Simulation summary

When Co2 Ge1 Ni2 Si3 in No. 6 (biaxial ε_∥ = +1.5%, (001) plane) is calculated with DFT-PBE, the atomic volume is 13 Å³/atom.
When Cs2VCl3Br3 in R3m (at 3 GPa) is calculated with MACE-MPA-0 (machine-learned potential), the atomic volume is 29 Å³/atom.
We ran rev-vdW-DF2 on ordered Cd0.2Hg0.8Te in No. 119 and found that its atomic volume is 37 Å³/atom.
We ran DFT-PBEsol on Ba2 O6 Sc1 Ta1 in No. 38 and found that its atomic volume is 14 Å³/atom.
When Mg1 O6 Zn5 in No. 8 ([001] axis strained uniaxially by +1.2%) is calculated with MACE-MPA-0 (machine-learned potential), the atomic volume is 12 Å³/atom.
When tetragonal LiInO2 is calculated with PET-MAD-S 1.6 (machine-learned potential), the atomic volume is 11 Å³/atom.
We ran DFT-PBEsol on orthorhombic ZnSiN2 in Pna21 and found that its atomic volume is 10 Å³/atom.
We ran DFT-PBEsol on NaMnAs in P4/nmm and found that its atomic volume is 19 Å³/atom. As measured, it has a volume of 20.87 Å³/atom (diffraction).
We ran DFT-r2SCAN on As1 Bi1 Na6 in No. 123 and found that its atomic volume is 25 Å³/atom.
We ran DFT-PBE on K1 La1 O6 Ti2 in No. 38 (at 2 gigapascals) and found that its atomic volume is 12 Å³/atom.
When BiSbS3 in C2 is calculated with PET-OMAD-S (machine-learned potential) (remark: doubtful: it relaxed to a cell whose proportions differ from the given one's by over 8%), the atomic volume is 24 Å³/atom.
When Co1 F3 K1 in No. 123 ([100] axis strained uniaxially by -2%) is calculated with AM05, the atomic volume is 13 Å³/atom. As measured, unstrained Co1 F3 K1 (Pm-3m) has a volume of 13.49 Å³/atom (diffraction).
We ran PBE+D3(BJ) on SbAlSe2Te in R3m and found that its atomic volume is 25 Å³/atom.
When BaSrHf2O6 in P4/mmm is calculated with SevenNet-0 (machine-learned potential), the atomic volume is 15 Å³/atom.
We ran DFT-PBE on Hg3 Mg1 Se8 Sn2 in No. 5 and found that its atomic volume is 30 Å³/atom.
We ran DFT-PBE on TiSnS4 in P-4m2 and found that its atomic volume is 21 Å³/atom.
We ran rev-vdW-DF2 on Cd1 O2 Sn1 in No. 36 (at 1 gigapascals) and found that its atomic volume is 15 Å³/atom.
When Bi4 Ca1 Mg1 Mn2 in No. 25 is calculated with DFT-r2SCAN, the atomic volume is 27 Å³/atom.
We ran DFT-PBEsol on N1 Ti1 W1 in No. 156 and found that its atomic volume is 12 Å³/atom.
When AuCuPb4Sn4 in C2 (+1% biaxial strain in the (001) plane) is calculated with DFT-PBE, the atomic volume is 28 Å³/atom.
When C1 Ta1 in No. 194 is calculated with DFT-r2SCAN, the atomic volume is 13 Å³/atom. As measured, C1 Ta1 (Fm-3m) has a volume of 11.04 Å³/atom (diffraction).
When Cd1 Ge1 Mg1 O6 Sn1 in No. 146 (biaxial ε_∥ = +1.5%, (0001) plane) is calculated with vdW-DF-cx, the atomic volume is 12 Å³/atom.
We ran DFT-r2SCAN on Hf2ZrGeO8 in P2/m (-1.5% biaxial strain in the (001) plane) and found that its atomic volume is 12 Å³/atom.
We ran MACE-MPA-0 (machine-learned potential) on AgTe in P63mc and found that its atomic volume is 32 Å³/atom. Experiment gives AgTe (Pnma) a volume of 25.74 Å³/atom (diffraction).
When Ge7C in C2/m is calculated with GFN1-xTB (tight binding), the atomic volume is 21 Å³/atom.
We ran MACE-MPA-0 (machine-learned potential) on VMoN2 in P4/mmm and found that its atomic volume is 9 Å³/atom.
We ran EAM (force field) on Cu2 Pt1 in No. 12 and found that its atomic volume is 12 Å³/atom.
We ran PBE+D3(BJ) on Se3 W1 in No. 130 and found that its atomic volume is 28 Å³/atom.
We ran PET-OMat-S (machine-learned potential) on RhCo in R-3m (at 12 GPa) and found that its atomic volume is 12 Å³/atom.
When Al2 As3 Ga4 N3 in No. 156 (biaxial ε_∥ = -2%, (0001) plane) is calculated with DFT-r2SCAN, the atomic volume is 16 Å³/atom.
We ran GFN1-xTB (tight binding) on B3 N1 P2 in No. 44 (biaxial ε_∥ = +2%, (100) plane) and found that its atomic volume is 10 Å³/atom.
When Ga2 O6 Sn1 Zn1 in No. 187 is calculated with DFT-PBEsol, the atomic volume is 12 Å³/atom.